| Crystal | Space group | Case | experimental value | Theory | Remark | Result |
|---|---|---|---|---|---|---|
| (110) Ni2MgSn surface | No. 225 | 12.9 Å film | - | r2SCAN meta-GGA | - | specific surface energy 1.10 J/m^2 |
| HfNb3C4 | No. 166 | Cr_Nb defect (site 2 of 2), 1 in 12 | - | DFT (PBEsol) | - | a 3.157 Å; unit-cell parameter c 30.98 Å; ⟨d⟩ from the doped site to its 6 NNs 2.178 Å; relative variation of the volume per atom -1.157 % |
| (110) Ga2PAs surface | No. 12 | 7.6 Å film | - | PBEsol+D3(BJ) | - | workfunction 5.08 eV |
| MoN | P63/mmc | O substituting for N, 1 in 16 | - | r2SCAN meta-GGA | - | substitution energy E_sub -0.55 eV |
| WS2 (tungsten disulfide) | No. 194 | ultrathin sheet, 3 layers | WS2 (monolayer, P63/mmc): optical gap = 1.96 eV (monolayer, 300 K, photoluminescence) | DFT-LDA | - | theoretical band gap 1.09 eV |
| epsilon-indium monoselenide | No. 187 | ultrathin sheet, 3 layers | - | optB88-vdW | - | effective mass of electrons 0.14 mₑ |
| (001) PtNi2 surface | No. 10 | 12.5 Å film | - | vdW-DF-cx | - | theoretical band gap 0.00 eV |
| 2H-barium cobaltite | No. 194 | neutral V_Co defect, 30-atom cell | - | DFT (PBEsol) | - | density of states within about 0.4 eV of the Fermi energy 0.482 states/eV per atom; spin polarization near the Fermi level -72.91 %; net spin magnetic moment per cell 8.999 μ_B; maximum spin magnetic moment on a single atom 1.286 μ_B |
| HgZnSeS | No. 160 | - | - | DFT (PBE) | - | bulk modulus 51 GPa |
| In5GaTe2Se4 | No. 8 | ultrathin sheet, 1 layer | - | HSE06@PBE | doubtful | ionization potential 5.98 eV |
| MgCdHgTe3 | C222 | - | - | r2SCAN meta-GGA | - | atomic volume 34.8 Å3/atom |
| Pb2HfTiO6 | P4/mmm | - | - | DFT (PBE) | - | enthalpy of formation -2.42 eV/atom |
| γ-GaSe | R3m | sheet, 3 layers | GaSe (phase not stated): electron affinity = 3.35 eV | PBE+D3(BJ) | doubtful | conduction band minimum below the vacuum level 4.01 eV |
| HInO2 | Pmn21 | - | volume = 9.80 Å³/atom (diffraction) | SevenNet-0+D3(BJ) (machine-learned potential) | - | atomic volume 10.2 Å3/atom |
| GaAlAsSb | No. 156 | Ge_Sb defect, under -2% of biaxial strain in the (0001) plane (on the ordered crystal's own axes), 1 in 9 | - | DFT-LDA | doubtful | substitution energy E_sub -0.05 eV |
| (001) rock-salt lead sulfide surface | - | 8.8 Å film | - | DFT-LDA | - | specific surface energy 0.38 J/m^2 |
| (100) D022-TiGa3 surface | No. 139 | 7.6 Å film | bulk TiGa3 (tetragonal, I4/mmm): band gap = 0 eV (a metal, no gap) | DFT (PBE) | - | theoretical band gap 0.00 eV |
| CaIrS2O | No. 63 | - | - | DFT (PBE) | - | average distance from S to its 2 nearest neighbors 2.357 Å |
| GeSi2 | No. 12 | neutral Si_Ge defect, 36-atom cell, Ge-rich | - | MACE-MPA-0 (machine-learned potential) | - | formation energy E_f -0.01 eV |
| Al4As3P | No. 215 | - | - | PET-MAD-S 1.6+D3(BJ) (machine-learned potential) | - | atomic volume 22.0 Å3/atom |
| CoCuSn2 | P-3m1 | (11-20) surface, 4.0 Å film | - | DFT-LDA | - | theoretical band gap 0.00 eV |
| W2MoGeSi5 | Fmm2 | (010) surface, 6.8 Å film | - | DFT (PBE) | - | workfunction 4.31 eV |
| 2H-tantalum disulfide | No. 194 | ultrathin sheet, 3 layers | - | PBE+D3(BJ) | - | density of states within about 0.2 eV of the Fermi energy 0.745 states/eV per atom |
| In3GaN4 | No. 160 | neutral V_N defect (site 1 of 4), 32-atom cell, from the pure elements | - | PET-OMat-S+D3(BJ) (machine-learned potential) | - | formation energy E_f 1.10 eV |
| TiAl (titanium aluminide) | No. 187 | (11-20) surface, 4.3 Å film | - | DFT (PBEsol) | - | ⟨dNN⟩ 2.705 Å; distance between the top and bottom atomic planes of the slab 2.751 Å; minimum nearest-neighbour distance 2.614 Å |
| Cu3Au-type Cu3Pt | - | - | formation enthalpy = -43.19 kJ/mol, or -0.1119 eV/atom (powder, direct synthesis calorimetry) | PET-OMat-S (machine-learned potential) | - | enthalpy of formation -0.15 eV/atom |
| W3Ge2Si4 | No. 12 | Al_Si defect (next to 2 Ge, 3 Si and 5 W), 1 in 12 | - | DFT (PBEsol) | doubtful: it includes the strain energy of another functional's geometry | substitution energy E_sub 0.19 eV |
| Li2AuGe | F-43m | neutral Li vacancy (next to 4 Ge and 4 Li), 32-atom cell | - | r2SCAN meta-GGA | - | density of states within about 0.4 eV of the Fermi energy 0.257 states/eV per atom |
| InTe (indium monotelluride) | No. 194 | ultrathin sheet, 1 layer | - | PBE+D3(BJ) | - | ionization potential 5.46 eV |
| Sn4Se5S3 | Cm | - | - | DFT (PBEsol) | - | theoretical widest DOS gap near the Fermi level EF 0.265 eV; theoretical energy separation between the highest filled and lowest empty states 0.265 eV |
| LaRu2Al2B | No. 123 | C_B defect, 12.5% C | - | r2SCAN meta-GGA | - | a 4.204 Å; unit-cell parameter c 5.679 Å; ⟨d⟩ from the doped site to its 4 NNs 2.046 Å; relative variation of the volume per atom -0.400 % |
| (001) B20 chromium monosilicide surface | - | 11.4 Å film | - | DFT (PBEsol) | doubtful | density of states within about 0.2 eV of the Fermi energy 1.031 states/eV per atom |